- CuNi2O4 [Fd-3m]: r²SCAN+U energy of formation -0.9 eV/atom
- orthorhombic NaTaO3 [Pnma]: r²SCAN energy of formation -2.9 eV/atom; vs experimental value: formation enthalpy -1378 kJ/mol (orthorhombic perovskite, powder, 298 K, oxide melt solution calorimetry with thermochemical cycle)
- NbRhSn [F-43m]: r²SCAN energy of formation -0.6 eV/atom
- Na2BaMnP2O8 [P-3m1]: r²SCAN+U energy of formation -2.7 eV/atom